compound; symmetry; system; theory; remark; result; observed
ordered GaSb0.25As0.75; P-43m; -; PBEsol; -; V/N 24.4 Å3/atom; -
monoclinic cobalt monogermanide; -; -; PBE; -; V/N 13.4 Å3/atom; -
calcite-type gallium borate; R-3c; neutral H at an interstitial site (H_{i}), 40-atom cell, from the pure elements; PBE; doubtful: it includes the strain energy of another functional's geometry; defect formation enthalpy ΔHf 3.30 eV; -
yttrium hexaboride (YB6); Pm-3m; La on the Y site (LaY), 1 in 8; PET-MAD-S 1.6 (machine-learned potential); -; substitution energy E_sub -0.97 eV; -
Pt-Ni-Al compound PtNiAl2; Pmn21; (100) face, 8.2 Å film; PBEsol; -; density of states within about 0.2 eV of the Fermi energy 0.422 states/eV per atom; -
ordered Ga0.5Al0.5P; R3m; -; PET-OMAD-S (machine-learned potential); -; V/N 20.3 Å3/atom; -
marcasite iron ditelluride (001); -; 3.9 Å film; PBEsol; doubtful: it includes the strain energy of another functional's geometry; specific surface energy 0.91 J/m²; -
In5AlP4As2; Cm; -; PBE; -; "computed widest band gap in the vicinity of the Fermi level 0.662 eV; computed energy of the lowest unoccupied state relative to the highest occupied state 0.662 eV"; -
hafnium vanadium sulfide (HfVS4); P2/m; -; LDA (VWN); -; "density of states within about 0.2 eV of the Fermi energy 0.559 states/eV per atom; spin polarisation of the electronic states near the Fermi level 58.74 %; highest spin moment of any atom 0.829 μ_B"; -
TiNiSi4; R-3m; (11-20) surface, 9.1 Å film; LDA; -; density of states within about 0.2 eV of the Fermi energy 0.414 states/eV per atom; -
GaAl4As4Sb; Cm; neutral Al vacancy (VAl) (site 2 of 4), 30-atom cell; PBEsol+D3; doubtful; "total spin moment ms of the cell 0.274 μ_B; highest spin moment of any atom 0.032 μ_B"; -
Si5Ge3Sn2; Imm2; -; PET-MAD-S 1.6 (machine-learned potential); -; incompressibility 69 GPa; -
Ti3CoPt2GeSi2; Amm2; -; LDA; doubtful: the average over energy may be far from the value at the Fermi level itself, and can even change the other way; density of states within about 0.4 eV of the Fermi energy 0.739 states/eV per atom; -
pyrite-type CdSe2; -; neutral Se vacancy (VSe), 24-atom cell, Se-rich; PBE+D3(BJ); doubtful: it includes the strain energy of another functional's geometry; defect formation enthalpy ΔHf 0.90 eV; -
zirconium tantalum aluminum carbide (Zr3Ta3Al2C4); P-3m1; -; LDA; -; density of states within about 0.4 eV of the Fermi energy 0.319 states/eV per atom; -
cadmium zinc tin oxide (CdZnSnO4); Imma; -; r2SCAN; doubtful: it includes the strain energy of another functional's geometry; enthalpy of formation -1.61 eV/atom; -
vanadium nickel silicide (VNiSi); F-43m; Fe on the Ni site (Fe_{Ni}), 12.5% Fe; PBEsol; doubtful; "density of states within about 0.4 eV of the Fermi energy 0.850 states/eV per atom; spin polarisation of the electronic states near the Fermi level 54.97 %"; -
ordered Al0.5Ga1.5O3; Cm; -; PBE; -; "Hill shear modulus 76.95 GPa; Hill-averaged Young's modulus 199.6 GPa; alloy formation enthalpy from the C2/m parent compounds Ga2O3 and Al2O3 0.258 meV atom⁻¹"; -
LiGe2N3; Cmc21; neutral N vacancy (VN) (3-fold site), 36-atom cell; PBEsol; -; "total spin moment ms of the cell 1 μ_B; highest spin moment of any atom 0.111 μ_B"; -
gallium aluminum oxide (GaAlO3); R-3; (11-20) face, 4.9 Å film; PBEsol; -; CBM depth below vacuum 4.69 eV; -
dihafnium silicide (Hf2Si); I4/mcm; neutral Hf vacancy (VHf), 24-atom cell, Si-rich; PBE; doubtful: it includes the strain energy of another functional's geometry; defect formation enthalpy ΔHf 3.09 eV; -
ordered Ga0.4Al0.6Sb; Imm2; -; PBEsol; -; V/N 29.0 Å3/atom; -
CuAu-ordered GaSb0.5As0.5; P-4m2; P on the As site (PAs), 1 in 8; PBEsol; -; "lattice parameter a 4.154 angstrom; c-axis length 5.888 angstrom; avg. dopant–NN distance (4 neighbors) 2.412 angstrom; relative change in mean atomic volume -0.702 %"; -
barium iron phosphide (BaFe2P2); I4/mmm; -; PBEsol; -; enthalpy of formation -0.90 eV/atom; -
Ta-Mo compound TaMo2; Fmmm; (100) face, 6.3 Å film; RPBE; -; computed Eg 0.00 eV; -
Sn3S2Se4; C2/m; 2D sheet, 2 layers; PBE; -; valence band maximum below the vacuum level 5.77 eV; -
stishovite (silica); -; (100) face, 8.4 Å film; HSE06@PBE; -; computed smallest valence-to-conduction band gap at the same k-point 6.546 eV; bulk SiO2 (P42/mnm): optical gap 8.75 eV (single crystal, 290 K, optical absorption threshold)
Cd4S2TeSe; Pm; -; r2SCAN; -; incompressibility 52 GPa; -
ScSb3Se2Te4; -; 2D sheet; PBE; doubtful; valence band maximum below the vacuum level 4.84 eV; -
Ti4S4TeSe3; P3m1; -; PBE+D3(BJ); -; density of states within about 0.4 eV of the Fermi energy 0.329 states/eV per atom; -
rock-salt magnesium oxide (110); -; 22.3 Å film; PBE+D3(BJ); -; computed Eg 2.14 eV; bulk MgO (Fm-3m): band gap 7.83 eV
MgZn3S3Te; P3m1; I on the Te site (ITe), 1 in 4; r2SCAN+D3(BJ)-ATM; doubtful: it includes the strain energy of another functional's geometry; substitution energy E_sub 1.23 eV; -